With HSE06, we obtain for a P-on-O substitution (next to 2 Ti) in Ti₂ZrBa₃O₉ (Amm2) (11.1% P doping) (remark: doubtful) a calculated largest spacing between adjacent energy levels near the Fermi level of 1.906 eV, a total spin magnetic moment of the cell of 0.000 μ_B and a maximum atom-resolved spin moment of 0.000 μ_B.
In the lab, TaCu3S4 (P-43m) shows a band gap of 2.75 eV (powder, optical measurement). With GGA-PBE, we obtain for sulvanite TaCu₃S₄ a calculated largest spacing between adjacent energy levels near the Fermi level of 1.926 eV and a calculated energy gap between occupied and unoccupied states of 1.926 eV.
With GGA-PBEsol, we obtain for an Al-on-Cd substitution (next to 2 S and 2 Se) in Cd₃SeS₂ (Cmc2₁) (16.7% Al doping) a calculated largest spacing between adjacent energy levels near the Fermi level of 0.983 eV and a calculated energy gap between occupied and unoccupied states of 0.000 eV.
Calculations on CdSiMoO6 (P312) with HSE06@PBE yield a calculated largest spacing between adjacent energy levels near the Fermi level of 3.639 eV and a calculated energy gap between occupied and unoccupied states of 3.639 eV.
Calculations on a P-on-O substitution (3-fold site) in Mg₂C₂O₃Se₃ (C2) (1 in every 9 substituted) with HSE06@PBE yield a calculated largest spacing between adjacent energy levels near the Fermi level of 1.553 eV, a calculated energy gap between occupied and unoccupied states of 1.100 eV, a total spin magnetic moment of the cell of 1 μ_B and a maximum atom-resolved spin moment of 0.221 μ_B.
With LAK, we obtain for SnSi₇C₈ (Pm) a calculated largest spacing between adjacent energy levels near the Fermi level of 2.228 eV and a calculated energy gap between occupied and unoccupied states of 2.228 eV.
Calculations on a neutral N-on-Sc antisite (site 2 of 2) in Y2Sc3N5 (C2/m) (30-atom cell) with HSE06 yield a calculated largest spacing between adjacent energy levels near the Fermi level of 1.222 eV and a calculated energy gap between occupied and unoccupied states of 1.222 eV.
Calculations on the neutral O self-interstitial in GaInAl₂O₆ (P3̄m1) (30-atom simulation cell) with LDA yield a calculated largest spacing between adjacent energy levels near the Fermi level of 2.426 eV and a calculated energy gap between occupied and unoccupied states of 2.426 eV.